First-principles data

Formula, Space group, System, Method, Result, experimental value
Ti5RuFe4, No. 123, uniaxial strain ∥ [110]: +0.8%, DFT (r2SCAN), a-axis length 2.977 angstrom; lattice parameter c 14.81 angstrom; crystal density 7.136 g/cm^3; average nearest-neighbor distance ⟨dNN⟩ 2.558 angstrom; shortest Ru nearest-neighbour distance 2.609 angstrom; largest Ru–ligand distance in the first coordination shell 2.629 angstrom, -
TaNb6MoC4, No. 156, -, DFT (r2SCAN), a-axis length 3.123 angstrom; lattice parameter c 19.70 angstrom; crystal density 8.806 g/cm^3; average nearest-neighbor distance ⟨dNN⟩ 2.181 angstrom, -
tetragonal barium titanate, -, uniaxial strain ∥ [110]: +2.4%, DFT-PBEsol, a-axis length 4.002 angstrom; lattice parameter c 3.987 angstrom; crystal density 6.064 g/cm^3; average nearest-neighbor distance ⟨dNN⟩ 2.103 angstrom; mean transverse normal strain -0.728 %, "unstrained BaTiO3 (perovskite, P4mm): density = 6.02 g/cm³; unstrained BaTiO3 (tetragonal perovskite, P4mm): a = 3.994, c = 4.033 Å (XRD)"
Si2H2Cl4, No. 14, -, r2SCAN+D3(BJ), a-axis length 7.027 angstrom; unit-cell edge length b 6.514 angstrom; lattice parameter c 8.350 angstrom; crystal density 1.804 g/cm^3; average nearest-neighbor distance ⟨dNN⟩ 1.761 angstrom; cell angle beta (conventional cell) 105.6 °, -
Sr4GaSi3, No. 25, uniaxial strain ∥ [001]: -0.5%, DFT (r2SCAN), a-axis length 4.149 angstrom; unit-cell edge length b 4.796 angstrom; lattice parameter c 11.45 angstrom; crystal density 3.675 g/cm^3; average nearest-neighbor distance ⟨dNN⟩ 2.909 angstrom; shortest Ga nearest-neighbour distance 2.550 angstrom, -
La4Ni6Au2SiGe7, I-42m, -, DFT (r2SCAN), a-axis length 5.996 angstrom; lattice parameter c 19.80 angstrom; crystal density 8.575 g/cm^3; average nearest-neighbor distance ⟨dNN⟩ 2.582 angstrom; shortest Au nearest-neighbour distance 2.555 angstrom; largest Au–ligand distance in the first coordination shell 2.556 angstrom, -
CdPd5Zn2, No. 139, -, DFT (r2SCAN), a-axis length 6.293 angstrom; lattice parameter c 6.107 angstrom; crystal density 10.65 g/cm^3; average nearest-neighbor distance ⟨dNN⟩ 2.698 angstrom, -
C12H12Br4CuN2, No. 2, P = 2 GPa, r2SCAN+D3(BJ), a-axis length 6.357 angstrom; unit-cell edge length b 7.410 angstrom; lattice parameter c 8.068 angstrom; crystal density 2.772 g/cm^3; average nearest-neighbor distance ⟨dNN⟩ 1.308 angstrom; shortest Cu nearest-neighbour distance 2.397 angstrom, "C12H12Br4CuN2 (P-1): a = 6.244, b = 7.459, c = 9.59 Å (single crystal, 120 K, single-crystal X-ray diffraction, on the paper's own axes)"
RbInI4O12, C2, -, DFT (r2SCAN), a-axis length 13.20 angstrom; unit-cell edge length b 5.555 angstrom; lattice parameter c 9.010 angstrom; crystal density 4.823 g/cm^3; average nearest-neighbor distance ⟨dNN⟩ 1.884 angstrom; cell angle beta (conventional cell) 110.4 °, -
zinc sulfide, No. 156, P = 2 GPa, hybrid DFT (HSE06), a-axis length 3.804 angstrom; lattice parameter c 68.35 angstrom; crystal density 4.156 g/cm^3; average nearest-neighbor distance ⟨dNN⟩ 2.329 angstrom; shortest S nearest-neighbour distance 2.329 angstrom; largest S–ligand distance in the first coordination shell 2.333 angstrom, "ZnS (phase not stated) at ambient pressure: density = 4100 kg/m³, or 4.1 g/cm³ (Ag-activated scintillator)"
HfZrS3Se, Pm, -, r2SCAN+D3(BJ), a-axis length 5.962 angstrom; unit-cell edge length b 3.676 angstrom; lattice parameter c 6.361 angstrom; crystal density 5.299 g/cm^3; average nearest-neighbor distance ⟨dNN⟩ 2.559 angstrom; cell angle beta (conventional cell) 90.17 °, -
Sr3Ga2Cu2O5Se2, I4/mmm, -, DFT (r2SCAN), a-axis length 3.918 angstrom; lattice parameter c 27.38 angstrom; crystal density 6.062 g/cm^3; average nearest-neighbor distance ⟨dNN⟩ 2.237 angstrom; shortest Se nearest-neighbour distance 2.492 angstrom; largest Se–ligand distance in the first coordination shell 2.492 angstrom, -
Pd3Ni2AgIn2, No. 160, -, DFT (r2SCAN), a-axis length 4.421 angstrom; lattice parameter c 21.68 angstrom; crystal density 10.51 g/cm^3; average nearest-neighbor distance ⟨dNN⟩ 2.685 angstrom, -
WSn2S6, C2/m, -2% uniaxial strain along [010], r2SCAN+rVV10, a-axis length 16.17 angstrom; unit-cell edge length b 3.456 angstrom; lattice parameter c 7.255 angstrom; crystal density 5.136 g/cm^3; average nearest-neighbor distance ⟨dNN⟩ 2.464 angstrom; shortest W nearest-neighbour distance 2.392 angstrom, -
Ag7Cu3, No. 12, P = 8 GPa, DFT (r2SCAN), a-axis length 9.385 angstrom; unit-cell edge length b 2.831 angstrom; lattice parameter c 11.13 angstrom; crystal density 10.71 g/cm^3; average nearest-neighbor distance ⟨dNN⟩ 2.630 angstrom; shortest Ag nearest-neighbour distance 2.567 angstrom, -
silver sulfide, No. 63, -, DFT (r2SCAN), a-axis length 4.745 angstrom; unit-cell edge length b 6.987 angstrom; lattice parameter c 7.395 angstrom; crystal density 6.713 g/cm^3; average nearest-neighbor distance ⟨dNN⟩ 2.443 angstrom, Ag2S (P21/c): density = 7.3 g/cm³ (293 to 298 K)
Ga4Al4Se7S, No. 156, biaxially strained by +1.5% in the (0001) plane, HSE06+D3, a-axis length 3.782 angstrom; lattice parameter c 32.73 angstrom; crystal density 3.981 g/cm^3; average nearest-neighbor distance ⟨dNN⟩ 2.449 angstrom; shortest Ga nearest-neighbour distance 2.388 angstrom; largest Ga–ligand distance in the first coordination shell 2.496 angstrom, -
C10H10F6IN2P, No. 12, biaxially strained by -1% in the (100) plane, r2SCAN+D3(BJ), a-axis length 13.71 angstrom; unit-cell edge length b 6.513 angstrom; lattice parameter c 8.078 angstrom; crystal density 2.052 g/cm^3; average nearest-neighbor distance ⟨dNN⟩ 1.262 angstrom; shortest P nearest-neighbour distance 1.617 angstrom, "C10H10F6IN2P (C2/m): a = 13.683, b = 6.749, c = 8.405 Å (single crystal, 170 K, single-crystal X-ray diffraction, on the paper's own axes)"
RbAuF4, P4/mmm, at 10 GPa, DFT (r2SCAN), a-axis length 4.083 angstrom; lattice parameter c 6.041 angstrom; crystal density 5.909 g/cm^3; average nearest-neighbor distance ⟨dNN⟩ 2.170 angstrom; largest Au–ligand distance in the first coordination shell 2.042 angstrom; relative volume change -12.81 %, "RbAuF4 (KBrF4 type, I4/mcm) at ambient pressure: density = 5.25 g/cm³ (powder, X-ray density)"
ScInGaCrO6, No. 146, -, DFT (r2SCAN), a-axis length 5.188 angstrom; lattice parameter c 14.04 angstrom; crystal density 5.746 g/cm^3; average nearest-neighbor distance ⟨dNN⟩ 1.991 angstrom, -
Fe5Si, No. 12, nonmagnetic calculation, DFT (r2SCAN), a-axis length 7.999 angstrom; unit-cell edge length b 2.482 angstrom; lattice parameter c 6.736 angstrom; crystal density 8.372 g/cm^3; average nearest-neighbor distance ⟨dNN⟩ 2.391 angstrom, -
Ti4CrN4, No. 87, -, DFT (r2SCAN), a-axis length 6.592 angstrom; lattice parameter c 4.239 angstrom; crystal density 5.400 g/cm^3; average nearest-neighbor distance ⟨dNN⟩ 2.016 angstrom; shortest Ti nearest-neighbour distance 2.009 angstrom; largest Ti–ligand distance in the first coordination shell 2.148 angstrom, -
pyrochlore Y2V2O7, -, P = 3 GPa, DFT (r2SCAN), a-axis length 9.958 angstrom; crystal density 5.270 g/cm^3; average nearest-neighbor distance ⟨dNN⟩ 1.993 angstrom; shortest Y nearest-neighbour distance 2.156 angstrom; largest Y–ligand distance in the first coordination shell 2.156 angstrom; relative volume change -1.298 %, Y2V2O7 (Fd-3m) at ambient pressure: a = 10.014 Å (X-ray diffraction)
In4BAs3Sb2, No. 8, -, DFT (r2SCAN), a-axis length 14.13 angstrom; unit-cell edge length b 4.231 angstrom; lattice parameter c 10.43 angstrom; crystal density 5.690 g/cm^3; average nearest-neighbor distance ⟨dNN⟩ 2.472 angstrom; cell angle beta (conventional cell) 118.6 °, -